1. PaCI (Pmmn): r2SCAN+rVV10 mass per unit volume 7.21 g/cm^3, energy relative to the most stable decomposition products 66 meV/atom, atomization energy per atom 6.16 eV/atom
2. AgBr6Cs2Sn (Fm-3m, No. 225): r2SCAN+rVV10 magnetic moment 0.00 Bohr magnetons per atom
3. NbBr4 (niobium tetrabromide) (C2/m, No. 12): DFT-r2SCAN volume per atom 31.0 Å³/atom; vs lab value: volume 28.93 Å³/atom (298 K, diffraction)
4. BaCuO6Se2 (C2/c, No. 15): DFT-r2SCAN (remark: the magnetic order is undecided) magnetic moment 0.00 Bohr magnetons per atom
5. Co2H6Sr (P4/mmm, No. 123), double counting: fixed, kelvin: 600: PBEsol+DMFT at 600 K with a fixed double counting, paramagnetic DMFT spectral gap in the paramagnetic state 0.0 eV, effective mass enhancement from dynamical mean-field theory 2.4, linear specific-heat coefficient γ (DMFT, per f.u.) 14.8 mJ/(mol K²), maximum single-axis long-lived local moment of the paramagnetic phase from DMFT 0.5 μB, largest instantaneous local magnetic moment along one axis from DMFT 1.34 μB
6. Na3NiO4 (Pmn21, No. 31): DFT-r2SCAN E_f -1.14 eV/atom
7. InNbPt (Pnma, No. 62): DFT-r2SCAN magnetic moment 0.00 Bohr magnetons per atom
8. GaO4V2 (I41/amd, No. 141): r2SCAN+U E_f -2.37 eV/atom
9. K4(CO3)(O2) (P21/m): DFT-PBEsol E_f -1.51 eV/atom
10. AuF7Ir (C2/c, No. 15): DFT-PBE E_f -1.28 eV/atom
11. CoCs2S2 (Ibam, No. 72): DFT-r2SCAN magnetic moment 0.00 Bohr magnetons per atom
12. AlNb3O6 (C2/m): DFT-r2SCAN mass per unit volume 6.05 g/cm^3, energy relative to the most stable decomposition products 171 meV/atom, atomization energy per atom 6.57 eV/atom, DOS at EF 0.08 per eV per atom
13. NaAlTe2 (I4/mcm): DFT-HSE06 theoretical min. direct gap 2.03 eV
14. CaK2Si4 (P21/m, No. 11), nonmagnetic calculation: DFT-r2SCAN theoretical band gap 1.61 eV
15. K2Mg2O7Si2 (P-31m, No. 162): DFT-r2SCAN mass per unit volume 3.33 g/cm^3, energy relative to the most stable decomposition products 10 meV/atom, atomization energy per atom 5.46 eV/atom
16. FeTiCl4 (C2/m), double counting: fixed, kelvin: 600: PBEsol+DMFT at 600 K with a fixed double counting magnetic-ion character at the poorer band edge in DMFT, set to 0 if gapless or if a wide band determines the gap 70 %
17. SrCrHO2 (P4/mmm): r2SCAN+U+rVV10 maximum magnetic moment on an individual atom 2.15 μB, magnetization 0.00 T, E(lowest non-FM order) − E(FM) -162 meV per magnetic atom
18. BaBr6CaRb2 (Fm-3m, No. 225): r2SCAN+rVV10 volume per atom 41.4 Å³/atom
19. CrGeO4 (I41/a, No. 88): r2SCAN+U (remark: the magnetic order is undecided) magnetic moment 0.33 Bohr magnetons per atom
20. γ-copper(I) iodide: r2SCAN+rVV10 volume per atom 26.7 Å³/atom; vs lab value: volume 29.08 Å³/atom (diffraction)
21. Mg3PdSb4Y2 (P-3m1, No. 164): DFT-HSE06 theoretical band gap 0.50 eV
22. Fe6Ge2P (P-62m, No. 189): DFT-r2SCAN theoretical band gap 0.00 eV
23. BNa2O3Rb (Pmmn, No. 59): r2SCAN+rVV10 E_f -2.11 eV/atom
24. AlLi2Sn3 (P2/m, No. 10): a learned potential, on a structure that the potential relaxed and DFT didn't volume of the MLFF-optimized structure without DFT optimization 20.80 Å³/atom, MLFF formation energy E_form of the MLFF-optimised structure without DFT re-optimisation -0.159 eV/atom, MLIP energy above competing phases (MLIP-relaxed structure, no DFT relaxation) 79 meV/atom